ZnNi2Cu3 (space group P6/mmm), on the lattice of MgNi2Cu3
functional: DFT-r2SCAN
density of states within about 0.2 eV of the Fermi level: 0.485 states/eV per atom
largest spin moment on one atom: 0.000 μB

Cu$_{5}$SnSi (space group P4/mmm)
functional: SevenNet-0 (machine-learned potential)
bulk modulus: 105 GPa

RhPtGe (space group F-43m)
functional: PET-OMat-S (machine-learned potential)
bulk modulus: 176 GPa

BiTeS$_{2}$ (space group C2)
functional: r²SCAN+D3(BJ)
remark: without LO-TO splitting
top optical phonon: 314 cm⁻¹

Ga$_{6}$PSb$_{5}$ (space group P3m1)
functional: DFT-PBEsol
bulk modulus: 55 GPa

Ni$_{2}$AuSn$_{2}$ (space group P3m1), at 3 GPa
functional: PET-OMat-S (machine-learned potential)
remark: without LO-TO splitting
top optical phonon: 236 cm⁻¹

Zr$_{4}$Ta$_{4}$SiGe$_{3}$ (space group Amm2)
functional: HSE03
calculated band gap: 0.00 eV

CsRbH$_{2}$I$_{4}$ (space group I422)
functional: MS0
energy of formation: -0.92 eV per atom

YHfIr2Al (space group I-4m2), on the lattice of YTiIr2Al
functional: DFT-HSE06
remark: without LO-TO splitting
top optical phonon: 371 cm⁻¹

MgZn$_{3}$S$_{4}$ (space group P3m1)
functional: GLLB-SC
calculated band gap: 3.88 eV
experiment: Zn0.75Mg0.25S (alloy, P63mc): band gap = 3.95 eV (film, 300 K, optical transmission)

BaHfRuAs$_{2}$ (space group I$\bar{4}$m2)
functional: mBEEF
volume: 22.9 Å³ per atom

VMoP2 (space group Pmm2), 3 + 3 superlattice
functional: DFT-HSE06
remark: doubtful: it includes the strain energy of another functional's geometry
energy of formation: -0.84 eV per atom